Computed values

- rhombohedral Ca2LiO2Br (R-3m): GGA-PBEsol formation energy -2.44 eV atom⁻¹
- MgMn3STe3 (Amm2): r²SCAN (remark: not the ground state) wavenumber of the lowest-lying optical phonon at the Brillouin zone centre (negative if imaginary) 36.85 cm^-1
- RuB (P-6m2), +2% biaxial strain in the (10-10) plane: HSE calculated energy band gap 0.00 eV
- Rh (P63/mmc): LDA+SOC (remark: without LO-TO splitting) maximum zone-center phonon frequency (no LO-TO splitting) 260 cm^-1
- monoclinic ordered ScZr0.25Ti0.75In (C2/m): HISS (remark: doubtful: the cell isn't fully relaxed) total magnetic moment per atom 0.68 μB per atom
- MgInAlO4 (Imma): r2SCAN+D3(BJ) (remark: without LO-TO splitting) maximum zone-center phonon frequency (no LO-TO splitting) 677 cm^-1
- rhombohedral BFO: HSE calculated minimum direct band gap 3.362 eV, maximum site-projected spin moment 4.121 μ_B [experiment: ordered moment = 3.9 μB (for Fe, give or take 0.2, including the spin that spreads onto neighbouring oxygen, at 5 K, by inelastic neutron scattering, on a single crystal)]
- FeGe2 (I4/mcm), -0.8% uniaxial strain along [001]: r²SCAN a 5.934 Å, c-axis length 4.869 Å, density 7.789 g cm⁻³, mean nearest-neighbour distance 2.515 Å, minimum first-shell distance around Fe 2.435 Å, maximum first-shell Fe–neighbour separation r_max 2.554 Å [experiment: unstrained FeGe2 (CuAl2 type, I4/mcm): a = 5.909, c = 4.955 Å (neutron diffraction); unstrained FeGe2 (tetragonal, I4/mcm): density = 7.7 g/cm³]